Simulation summary

formula & symmetry & case & functional & remark & theoretical bandgap energy [eV] & expt. \\
\hline
Pb$_{3}$Hg$_{2}$Se$_{3}$Te$_{2}$ & No. 8 & on the lattice of Cd3Hg2Se3Te2 & HISS+SOC & - & 0.93 & - \\
AuO$_{2}$F$_{6}$ & No. 2 & at 1 GPa & r2SCAN+D3(BJ) & - & 0.68 & - \\
intermetallic LaTi$_{2}$PdRh & No. 107 & - & HSE & - & 0.00 & - \\
Mg$_{2}$H$_{2}$O$_{3}$ & No. 164 & -2% uniaxial strain along [11-20] & DD-r2SCANH & - & 8.13 & - \\
titanium tin selenide (TiSn$_{3}$Se$_{8}$) & No. 10 & +3.6% uniaxial strain along [100] & HSEsol & - & 0.00 & - \\
In$_{4}$PAsN$_{2}$ & No. 111 & - & GGA-PBEsol & - & 0.00 & - \\
GeBiTe3 & R-3 & +4.5% uniaxial strain along [1-100] & DD-r2SCANH & - & 0.69 & - \\
zinc nitride (ZnN$_{6}$) & No. 5 & +1% uniaxial strain along [100] & mTASK & - & 4.73 & - \\
silver & No. 166 & - & r²SCAN & - & 0.00 & Ag (Fm-3m): band gap = 0 eV (a metal, no gap) \\
IrPTe & Pca21 & on the lattice of IrAsTe & mBJ & - & 1.11 & - \\
Ba$_{4}$BiAsO$_{8}$ & No. 65 & +0.75% uniaxial strain along [100] & HSE & - & 2.63 & - \\
barium lead oxide (Ba$_{4}$PbO$_{5}$) & No. 79 & +3% biaxial strain in the (001) plane, other dimensions held & HSE & - & 3.60 & - \\
ZrSeH2 & R3m & - & HSE & - & 0.90 & - \\
lithium potassium molybdenum oxide (LiKMoO$_{4}$) & No. 82 & - & DD-r2SCANH & - & 8.70 & - \\
intermetallic CoIrPt$_{8}$ & No. 83 & - & HSEsol & - & 0.00 & - \\
intermetallic RhCu$_{2}$In & No. 119 & on the lattice of RhZn2In & HISS & - & 0.00 & - \\
zinc cyanamide & No. 122 & at 2 GPa & HSE & - & 4.93 & ZnCN2 (I-42d) at ambient pressure: band gap = 4.32 eV (indirect gap) \\
Hf2S3Se & Pm & -2.25% biaxial strain in the (100) plane, other dimensions held & CAM-B3LYP & - & 3.78 & - \\
Be$_{2}$PN$_{3}$ & No. 36 & +1.5% uniaxial strain along [001] & HISS & - & 7.06 & - \\
Si$_{4}$C$_{3}$Ge & No. 121 & +0.5% uniaxial strain along [110] & GGA-PBEsol & - & 0.00 & - \\
Cd$_{3}$Zn$_{3}$S$_{2}$Te$_{4}$ & No. 8 & +1.5% biaxial strain in the (001) plane & HSE & - & 1.06 & - \\
cubic tin(II) telluride & - & -1% biaxial strain in the (111) plane & LDA+SOC & doubtful: so small a gap may close between the k-points & 0.04 & unstrained SnTe (Fm-3m): band gap = 0.3 eV (0 K) \\
hexagonal magnesium boron nitride & - & +1.6% biaxial strain in the (10-10) plane, other dimensions held & AM05 & - & 1.47 & - \\
silica & No. 20 & - & evGW0@r2SCAN & - & 9.33 & SiO2 (quartz, P3121): band gap = 9.0 eV (approximate) \\
Ba$_{4}$O$_{3}$F & No. 221 & - & HSE & - & 0.00 & - \\
Mg$_{2}$CdS$_{2}$Se & No. 36 & - & GGA-PBEsol & - & 2.28 & - \\
CaSnO3 & R-3 & - & DD-RSH-CAM & - & 6.41 & band gap = 4.4 eV (powder, optical absorption) \\
BeCu2Cl4 & I-42m & at 8 GPa & GFN1-xTB (tight binding) & doubtful: it relaxed to a cell whose proportions differ from the given one's by over 8% & 3.09 & - \\
BaSBr & No. 71 & - & HSE03 & - & 3.19 & - \\
intermetallic W$_{2}$Ta & No. 63 & - & GGA-PBEsol & - & 0.00 & - \\
Ag2Zn & Fmmm & - & GGA-PBEsol & - & 0.00 & - \\
intermetallic ZrHfMo & No. 107 & on the lattice of ZrNbMo & LDA & - & 0.00 & - \\